Simulation summary

La4CoBi2 (space group I4/mmm, No. 139) was studied in r2SCAN+rVV10, where its formation energy equals -0.8 eV/atom.
Within DFT-r2SCAN, CoSc7W12O48 (space group P1) is found to have a formation energy of -2.7 eV/atom.
Within DFT-r2SCAN, Ru4Rh3 (space group P-3m1) is found to have a formation energy of 0.0 eV/atom.
Y2CoGe6 (space group Fm-3m, No. 225) was studied in DFT-r2SCAN, where its formation energy equals -0.2 eV/atom.
Within optB86b-vdW, ZnGaAsS (space group R3m, No. 160) is found to have a formation energy of -0.6 eV/atom.
Within DFT-r2SCAN, double perovskite tricalcium tungstate is found to have a formation energy of -3.1 eV/atom. As measured, Ca3WO6 (P21/c) has a formation enthalpy of -2930 kJ/mol (298 K, thermochemical tables).
YPaRe4 (space group P-3m1, No. 164) was studied in DFT-r2SCAN, where its formation energy equals -0.2 eV/atom.
luzonite Ga3AlAs4 (space group P-43m) was studied in DFT-HSE06, where its formation energy equals -0.5 eV/atom.
SrCu2Ga2 (space group I4/mmm, No. 139) was studied in DFT-r2SCAN, where its formation energy equals -0.3 eV/atom.
CoSc16Ge15O56 (space group R-3m) was studied in DFT-r2SCAN, where its formation energy equals -2.7 eV/atom.
Sc2GeSe (space group R-3m, No. 166) was studied in r2SCAN+rVV10, where its formation energy equals -1.4 eV/atom.
quadruple perovskite SmCu3Fe4O12 was studied in DFT-r2SCAN, where its formation energy equals -1.6 eV/atom.
InZr2Te4 (space group P2/m, No. 10) was studied in DFT-r2SCAN, where its formation energy equals -0.9 eV/atom.
Ba5Zn6 (space group Cmmm) was studied in r2SCAN+rVV10, where its formation energy equals -0.2 eV/atom.
Within r2SCAN+rVV10, Mg23Zn8FeTe32 (space group P-42m, No. 111) is found to have a formation energy of -0.9 eV/atom.
Within r2SCAN+U, SrCo2V2O8 (space group I41/acd) is found to have a formation energy of -2.3 eV/atom.
Within r2SCAN+U, fayalite (iron orthosilicate) is found to have a formation energy of -2.2 eV/atom. When it is measured, the formation enthalpy is -343.7 kcal/mol, or -2.129 eV/atom (298 K).
Within DFT-r2SCAN, Nb4InC2As (space group P-6m2) is found to have a formation energy of -0.6 eV/atom.
MgCd4S5 (space group I-4) was studied in DFT-r2SCAN, where its formation energy equals -1.0 eV/atom.
Mg2VN3 (space group Cc) was studied in DFT-r2SCAN, where its formation energy equals -1.1 eV/atom.
RbCr3O8 (space group C2/m, No. 12) was studied in r2SCAN+rVV10, where its formation energy equals -2.1 eV/atom.
Within DFT-r2SCAN, CuNiPdO4 (space group P4122, No. 91) is found to have a formation energy of -0.8 eV/atom.
GdYO2 (space group P63/mmc, No. 194) was studied in DFT-r2SCAN, where its formation energy equals -3.1 eV/atom.
Within DFT-r2SCAN, Th2Se5 (space group Pbcn, No. 60) is found to have a formation energy of -1.8 eV/atom.
Al4Ge2O8(OH)F3 (space group Pc, No. 7) was studied in DFT-r2SCAN, where its formation energy equals -2.8 eV/atom.
Within DFT-r2SCAN, Sc4Bi2O (space group I4/mmm) is found to have a formation energy of -1.4 eV/atom.
Within r2SCAN+rVV10, Rb4SnO3 (space group Pbca) is found to have a formation energy of -1.5 eV/atom.
Sc3AsS2 (space group Immm, No. 71) was studied in DFT-r2SCAN, where its formation energy equals -2.0 eV/atom.
CaMg3Zn12Se16 (space group I-4m2) was studied in r2SCANh, where its formation energy equals -1.1 eV/atom.
Within r2SCAN+U+rVV10, CrTiNbO6 (space group P42nm, No. 102) is found to have a formation energy of -2.9 eV/atom.
rhombohedral LaAlO3 (space group R-3c) was studied in DFT-r2SCAN, where its formation energy equals -3.6 eV/atom. As measured, LaAlO3 (R-3c) has a formation enthalpy of -3588 kJ/mol for La2Al2O6 (298 K).
Within DFT-HSE06, Sr3Ga3SbSi2O14 (space group P321) is found to have a formation energy of -2.6 eV/atom.